First-principles data

Compound, Symmetry, System, Method, Remark, Result, experiment
Yb2Co3NiSi4, C222, -, DFT (PBEsol), -, a 5.385 Å; cell parameter along the b axis 9.724 Å; c lattice constant 5.383 Å; density 8.175 g/cm3; mean NN distance 2.382 Å, -
Ga8P4As3Sb, P3m1, -, GFN1-xTB (tight binding), -, average volume per atom 23.8 Å³/atom, -
MnCoP, P-62m, on the lattice of MnRhP, DFT (r2SCAN), -, bulk modulus B0 50 GPa, -
PICl6, P-421m, -, DD-RSH-CAM, -, computed minimum direct band gap 5.104 eV; median photon energy of the optical transitions 11.41 eV, -
MnNi3Ga2, P-3m1, spins 120° spiral, DFT (PBEsol), -, computed VBM–CBM gap 0.00 eV, -
CO2, P42/mnm, -, DFT (LDA), doubtful, hole effective mass (harmonic mean over directions) 2.803 m_e, -
NaBe4As2P, C2/m, -, DFT (r2SCAN), -, computed minimum direct band gap 1.492 eV, -
Re3S3Se2Te, P3m1, -, rev-vdW-DF2, -, density 8.886 g/cm3; mean NN distance 2.484 Å; a 3.246 Å; c lattice constant 19.25 Å; average distance from the Re site to its 6 nearest neighbors 2.511 Å, -
CaIn2GeCl6, R3, -, DFT (PBEsol), -, average volume per atom 28.3 Å³/atom, -
NiAgB2F8, P-3m1, -, LDA+U, -, magnetic moment 0.12 μ_B/atom, -
C10H14O4Pt, P-1, -, r2SCAN+D3(BJ), doubtful, hole effective mass (harmonic mean over directions) 2.438 m_e, -
Li4Sn2S5O, Cm, -, DFT (PBEsol), -, computed VBM–CBM gap 0.69 eV, -
GeTa2Se4, C2/m, -, PET-OMat-S (machine-learned potential), without LO-TO splitting, highest phonon wavenumber at q = 0 (without LO–TO splitting) 249 1/cm, -
NaCaP, F-43m, -, DFT (LDA), -, Hill shear modulus 26.24 GPa; polycrystalline Young's modulus (Hill) 65.52 GPa; C11 83.92 GPa; C12 23.12 GPa; C44 23.78 GPa, -
Pd2CrTe4, C2/m, spins up-up-down-down, DFT (r2SCAN), doubtful, E − E(FM start) -7.173 meV per Cr atom, -
K2NiF4-type Ca2SiO4, I4/mmm, at 4 GPa, DFT (LDA), -, average volume per atom 10.0 Å³/atom, Ca2SiO4 (P21/c) at ambient pressure: volume = 12.32 Å³/atom (diffraction)
VCr2InB4, Pmmm, -, hybrid DFT (HSE06), -, lowest Γ-point phonon frequency excluding acoustic modes (imaginary reported as negative) 94.14 1/cm, -
Cd4Se2STe, I-42m, -, DFT (PBEsol), -, formation energy from the elements -0.52 eV atom⁻¹, -
Zr5Ru4In, P4/mmm, -1.2% uniaxial strain along [100], DFT (PBEsol), doubtful, electronic density of states near the Fermi level (within about 0.2 eV) 0.378 states/eV per atom, -
NaCl-type HgO, -, at 8 GPa, HSE12s, -, computed VBM–CBM gap 0.00 eV, HgO (Pnma) at ambient pressure: band gap = 2.2 eV (at an unstated temperature)
Pb5HgS6, C2/m, "+1.6% biaxial strain in the (001) plane, other dimensions held", DFT (r2SCAN), -, electron effective mass m* 0.23 m_e, -
RuCo7, P-6m2, -, HISS, -, computed VBM–CBM gap 0.00 eV, -
Rb2KCu3P2, R-3m, -, vdW-DF3-opt2, -, formation energy from the elements -0.31 eV atom⁻¹, -
Co2IrNi3Ga2, P-4m2, -, DFT (PBEsol), -, average volume per atom 11.6 Å³/atom, -
Ag2SnTiTe4, Fmm2, -, PET-OMat-S (machine-learned potential), -, average volume per atom 34.6 Å³/atom, -
Pb4AsSbBr2, P2/m, -, vdW-DF2, -, formation energy from the elements -0.54 eV atom⁻¹, -
Ga3Al2N3As2, Cm, -, TASK, doubtful: the gap is so narrow that the bands may be inverted, hole effective mass (harmonic mean over directions) 0.361 m_e, -
AuPd4, I4/mmm, -, EAM (force field), -, bulk modulus B0 186 GPa, -
InSc4N5, R-3m, -, DFT (r2SCAN), -, average volume per atom 11.7 Å³/atom, -
scheelite-type ZrGeO4, -, +2.25% shear strain between [100] and [001], DFT (PBEsol), -, computed VBM–CBM gap 3.90 eV, -
TaFeSb, P63mc, -, SevenNet-0 (machine-learned potential), -, Hill shear modulus 35.56 GPa; polycrystalline Young's modulus (Hill) 98.90 GPa; C11 204.5 GPa; C12 144.7 GPa; C13 112.9 GPa; C33 210.3 GPa, -
Mg3Y4Co2, P2/m, -, DFT (PBEsol), without LO-TO splitting, highest phonon wavenumber at q = 0 (without LO–TO splitting) 254 1/cm, -